Task: estimate the hybrid DFT (HSE06) result for LiCdInSe$_{3}$ (space group #8).
Answer: theoretical min. direct gap 2.04 eV

Task: estimate the r2SCANh result for LiHf$_{2}$N$_{3}$ (space group #63).
Answer: theoretical min. direct gap 1.54 eV, theoretical band gap with SOC 1.52 eV, calculated density 8.38 g/cm^3 and energy above the convex hull of competing phases 122 meV/atom

Q: What does hybrid DFT (HSE06) give for BaLu$_{2}$O$_{4}$ (space group #62)?
A: The theoretical min. direct gap is 4.69 eV and the theoretical band gap with SOC is 4.66 eV.

Q: What does r2SCANh give for wurtzite InAs?
A: The theoretical min. direct gap is 0.58 eV, the calculated density is 5.58 g/cm^3 and the energy above the convex hull of competing phases is 6 meV/atom.
In experiments on InAs (sphalerite, F-43m), the density is 5.71 g/cm³. In experiments on InAs (wurtzite, P63mc), the band gap is 0.48 eV (nanostructure, 10 K, polarized photocurrent spectroscopy).